Formula, Symmetry, Case, Method, Remark, Result, experiment
monoclinic B8AsP3Sb4, "C2, No. 5", -, DFT-PBEsol, -, electron effective mass m* 0.28 m_e, -
MnFe2Co4Pd2, P3m1, -, rVV10, -, density of states within about 0.2 eV of the Fermi energy 1.314 states/eV per atom; spin polarization near the Fermi level -34.55 %; highest spin moment of any atom 2.571 Bohr magnetons, -
tetragonal Ti2SiPTe2, "P-4m2, No. 115", -, rVV10, -, elastic modulus C33 53.87 GPa; elastic modulus C44 15.45 GPa; Poisson's ratio νH in the Hill approximation 0.245, -
trigonal RbIrBiO6, "P312, No. 149", -, DFT-r2SCAN, -, density of states within about 0.2 eV of the Fermi energy 0.383 states/eV per atom; spin polarization near the Fermi level 71.66 %; highest spin moment of any atom 1.293 Bohr magnetons, -
rhombohedral CaCrH6, "R-3, No. 148", -, DFT-r2SCAN, doubtful: two programs disagree under PBEsol, highest spin moment of any atom 2.233 Bohr magnetons, -
orthorhombic lead dioxide, "Pnma, No. 62", +0.75% isotropic strain within the (010) plane, MACE-MPA-0 (machine-learned potential), -, average volume per atom 14.0 Å³ per atom, unstrained PbO2 (P42/mnm): volume = 13.88 Å³/atom (diffraction)
orthorhombic W2Mo5Co, "Pmmm, No. 47", -, DFT-HSE06, -, magnetic moment 0.32 Bohr magnetons per atom, -
Fe3Pt, P2/m, -, DFT-r2SCAN, -, density of states within about 0.2 eV of the Fermi energy 0.580 states/eV per atom; ⟨vF⟩ 4.511 10⁵ m/s; spin polarization near the Fermi level -55.09 %; highest spin moment of any atom 2.975 Bohr magnetons, "Fe3Pt (Cu3Au type, Pm-3m): ordered moment = 2.7 μB (for Fe, 4.2 K, atomically ordered)"